| compound | symmetry | case | theory | remark | result | expt. |
|---|---|---|---|---|---|---|
| IrAl7 | Pmmm | - | DFT-LDA | - | density of states N(E) averaged over approximately EF ± 0.2 eV 0.297 states/eV per atom | - |
| Y2CuIn | Fm-3m | - | HISS | - | bulk modulus B0 67 GPa | - |
| orthorhombic Ca2GeSe4 | Ama2, #40 | with the lattice vectors of Sr2GeSe4 | TASK | - | calculated minimum vertical band gap 2.609 eV | - |
| tetragonal ScZrPd6 | P4/mmm, #123 | - | optB86b-vdW | - | density of states N(E) averaged over approximately EF ± 0.2 eV 0.331 states/eV per atom | - |
| monoclinic CuNbO3 | C2/m, #12 | +1.6% (001) biaxial strain | r2SCAN meta-GGA | - | lattice parameter a 9.696 Å; lattice parameter b 8.686 Å; lattice parameter c 6.715 Å; ρ_calc 4.803 g/cc; average nearest-neighbor distance 1.838 Å; shortest bond length from O to its first coordination sphere 1.783 Å | CuNbO3 (C2/m): a = 9.499, b = 8.439, c = 6.768 Å (powder X-ray diffraction, on the paper's own axes) |
| trigonal Li6OTe2 | P-3m1, #164 | - | DFT (PBEsol) | - | lowest zone-center optical phonon frequency (negative if imaginary) 91.50 1/cm; average high-frequency dielectric constant 6.077; directionally averaged long-wavelength refractive index 2.465; signed birefringence (nε − nω) 0.105 | - |
| monoclinic Li4TiSnN4 | C2/m, #12 | - | r2SCAN meta-GGA | doubtful: the cell and its end members may not have kept one structure | excess enthalpy over a mechanical mixture of P-3m1 Li2TiN2 and P-3m1 Li2SnN2 58.17 meV atom⁻¹ | - |
| FePt2Ni | Cmmm | - | r2SCAN meta-GGA | - | calculated electronic band gap 0.0 eV | - |
| trigonal ScAlN2 | P3m1, #156 | +2% biaxial (11-20) strain at constant perpendicular cell length | OFR2 | - | strain energy 10.24 meV atom⁻¹; average in-plane normal stress (+ tensile, − compressive) 6.820 GPa | - |
| cubic Rb2HgF6 | Fm-3m, #225 | - | r2SCAN meta-GGA | doubtful: a missing or small moment may come from starting with too little spin, or none | density of states N(E) averaged over approximately EF ± 0.2 eV 0.982 states/eV per atom | - |
| Ta2SiGe3 | C2 | - | DFT (PBEsol) | - | formation energy from the elements -0.3 eV per atom | - |
| tetragonal TiRuPdGa | I-4m2, #119 | - | rSCAN | - | density of states N(E) averaged over approximately EF ± 0.2 eV 0.300 states/eV per atom; average vF 5.810 10⁵ m/s | - |
| tetragonal CsKCaH4 | I4mm, #107 | - | PBEsol+D3(BJ) | without LO-TO splitting | top zone-centre optical mode 1239 1/cm | - |
| WMoN2 | Amm2 | - | r2SCAN+D3(BJ)+SOC | - | formation energy from the elements -0.3 eV per atom | - |
| orthorhombic Ni2GeSi | Pmc2_1, #26 | - | DFT (PBEsol) | - | bulk modulus B0 170 GPa | - |
| NiCuTe | F-43m | at 20 GPa | SevenNet-l3i5 (machine-learned potential) | without LO-TO splitting | top zone-centre optical mode 224 1/cm | - |